Calculated properties

| Crystal | Symmetry | System | Method | Volume [Å³ per atom] | measured |
|---|---|---|---|---|---|
| rhombohedral Co₂Pt₅Ru₃Si₅ | R3m | - | PBEsol | 15.2 | - |
| orthorhombic Cd₅HgSTe₅ | Pmm2 | - | PBEsol | 32.5 | - |
| Zr2InN | P63/mmc | -1% uniaxial strain along [0001] | CHGNet 0.3.0 (machine-learned potential) | 17.9 | - |
| anatase TiO₂ | - | (001)-plane biaxial strain: -2% | r2SCAN | 11.3 | unstrained TiO2 (I41/amd): volume = 11.36 Å³/atom (diffraction) |
| monoclinic Y₂ScAlO₆ | C2/m | - | vdW-DF2 | 12.0 | - |
| monoclinic Mn₂Fe₃Co₂Pt | C2/m | uniaxially strained by +3.6% along [001] | PET-OMat-S (machine-learned potential) | 12.7 | - |
| rhombohedral TiNi₂Si₃ | R3m | 3 GPa | PBEsol | 13.3 | - |
| rock-salt SrO | Fm-3m | +3% biaxial strain in the (110) plane | PBEsol | 17.5 | unstrained SrO (Fm-3m): volume = 17.18 Å³/atom (diffraction) |
| tetragonal Cd₂PbSiAs₄ | I4̄2m | - | PBEsol | 26.4 | - |
| trigonal RuIr | P3̄m1 | (0001)-plane biaxial strain: -3% | r2SCAN | 13.4 | - |
| Nb8CuNi3Al12 | R-3m | - | r2SCAN | 14.9 | - |
| Zn2Si2P3Bi | C2 | - | r2SCAN | 21.3 | - |